DFT results

| Crystal | Symmetry | Case | Functional | Remark | Result | experiment |
|---|---|---|---|---|---|---|
| chalcopyrite CuAlS2 | I-42d | - | PET-OMAD-S (machine-learned potential) | - | heat of formation -0.8 eV/atom | - |
| FeCo₂Ga₃ | No. 123 | - | WC | - | average DOS within approximately ±0.2 eV of the Fermi level 0.624 states/eV per atom; spin polarization P close to the Fermi level -28.29 %; largest single-site spin moment (m_max) 0.252 Bohr magnetons | - |
| YSi3 | Pm-3m | - | PBEsol+SOC | - | average DOS within approximately ±0.4 eV of the Fermi level 0.424 states/eV per atom | - |
| TiMnIrGe | F-43m | - | HISS | - | electron effective mass m* 0.52 mₑ | - |
| Ca₂Rh₃P | No. 166 | - | hybrid DFT (HSE06) | - | average DOS within approximately ±0.2 eV of the Fermi level 0.337 states/eV per atom | - |
| Sc₃As₂Se | No. 12 | Immm ordered phase | DFT (r2SCAN) | - | unit-cell edge length a 6.702 Å; b lattice parameter 11.63 Å; c-axis lattice parameter 3.872 Å; calculated density 4.901 g/cm3; nearest-neighbor distance averaged over all atoms 2.707 Å | - |
| K₃Na₂AuO₂Te | No. 115 | - | DFT-PBEsol | - | direction-averaged hole mass m_h (harmonic mean) 1.384 mₑ; G_H 11.79 GPa; Young's modulus (Voigt–Reuss–Hill average) 30.94 GPa; elastic stiffness coefficient c11 47.14 GPa; elastic stiffness coefficient c12 13.32 GPa | - |
| ScSCl | No. 160 | - | rev-vdW-DF2 | - | elastic stiffness coefficient c33 22.89 GPa; elastic stiffness coefficient c44 4.32 GPa; ν (Hill average) 0.345 | - |
| Rh₂Ni₇ | No. 69 | - | SevenNet-l3i5 (machine-learned potential) | without LO-TO splitting | highest phonon wavenumber at q = 0 (without LO–TO splitting) 275 cm⁻¹ | - |
| Ge4SnSTe4 | R-3m | at 1 GPa | PET-OMAD-S (machine-learned potential) | - | V/N 25 Å³ per atom | - |
| Sc₆SnTe₄S | No. 12 | - | hybrid DFT (HSE06) | - | heat of formation -1.3 eV/atom | - |
| ordered Ga₀.₂Al₀.₈P₀.₈As₀.₂ | No. 160 | - | PET-OMAD-S (machine-learned potential) | - | heat of formation -0.5 eV/atom | - |
| ordered WSSe₀.₅Te₀.₅ | - | freestanding sheet | hybrid DFT (HSE06) | - | computed VBM–CBM gap 1.9 eV | - |
| Al₄NAs₂Sb | No. 160 | - | MS-PBEl | doubtful: differences from other cells or methods may come from unequal k-meshes, smearings or other settings | average DOS within approximately ±0.2 eV of the Fermi level 0.093 states/eV per atom | - |
| FeRh2Ge | Fm-3m | - | DFT-PBEsol | - | avg. Fermi velocity v_F 1.870 10⁵ m/s; spin polarization P close to the Fermi level -71.27 %; largest single-site spin moment (m_max) 2.902 Bohr magnetons | - |
| ordered LuSc₁.₅Ga₀.₅N₃ | No. 6 | - | PET-OMAD-S (machine-learned potential) | - | lowest zone-center optical phonon frequency (negative if imaginary) 79.31 cm⁻¹ | - |
| Sb₄As₂SeS₂ | No. 2 | P1̄ ordered phase | DFT-PBEsol | - | calculated density 5.672 g/cm3; nearest-neighbor distance averaged over all atoms 2.696 Å; unit-cell edge length a 7.015 Å; b lattice parameter 7.869 Å; c-axis lattice parameter 9.020 Å | - |
| MgPd₅In₂ | No. 139 | - | hybrid DFT (HSE06) | - | V/N 16 Å³ per atom | - |
| V₄IrNi₃ | No. 166 | - | DFT (r2SCAN) | doubtful | V/N 13 Å³ per atom | - |
| dimanganese nitride | No. 58 | - | hybrid DFT (HSE06) | - | magnetic moment per atom 2.1 μB/atom | - |
| Y₄NiGa₃ | No. 44 | constrained to the Y₄PtGa₃ lattice | DFT (r2SCAN) | - | nearest-neighbor distance averaged over all atoms 2.800 Å; avg. NN distance at the Ni site (9 neighbors) 2.928 Å | - |
| γ-lead tetragermanate | - | +2.4% axial strain in the [100] direction | DFT-PBEsol | doubtful | direction-averaged hole mass m_h (harmonic mean) 2.934 mₑ | - |
| AuPd₄NiSn₂ | No. 38 | - | SevenNet-0 (machine-learned potential) | without LO-TO splitting | highest phonon wavenumber at q = 0 (without LO–TO splitting) 166 cm⁻¹ | - |
| Mo₆Co₇ mu phase | - | pressure: 3 GPa | DFT-PBEsol | - | magnetic moment per atom 0.1 μB/atom | - |
| Mo₂WIn₃O₁₂ | No. 12 | - | SevenNet-l3i5 (machine-learned potential) | without LO-TO splitting | highest phonon wavenumber at q = 0 (without LO–TO splitting) 762 cm⁻¹ | - |
| Ti₂PdNiSi₄ | No. 6 | -2.4% axial strain in the [010] direction | DFT-PBEsol | - | average DOS within approximately ±0.2 eV of the Fermi level 0.397 states/eV per atom; strain-induced change in total energy 4.191 meV atom⁻¹; uniaxial stress σ (positive in tension) -3.963 GPa | - |
| Pb₂CdSnTe₄ | No. 10 | - | WC | - | heat of formation -0.3 eV/atom | - |
| HfGa2-type TiAl₂ | - | -2.4% equibiaxial strain in (100) | DFT (r2SCAN) | - | V/N 15 Å³ per atom | unstrained TiAl2 (Cmmm): volume 16.09 Å³/atom (diffraction) |
| alpha-PbO2-type SnO2 | Pbcn | -1.2% uniaxial strain along [001] | HSEsol | - | computed VBM–CBM gap 3.1 eV | SnO2 (Pbcn): band gap 3.74 eV (film, optical transmission) |
| ordered In₀.₅Al₀.₅Se | No. 122 | - | DSH | - | computed smallest direct gap 2.460 eV | - |
| Au₇Ag₂ | No. 162 | - | SevenNet-l3i5 (machine-learned potential) | without LO-TO splitting | highest phonon wavenumber at q = 0 (without LO–TO splitting) 127 cm⁻¹ | - |
| LaCrRh6 | P4/mmm | - | DFT-PBEsol | - | bulk modulus 199 GPa | - |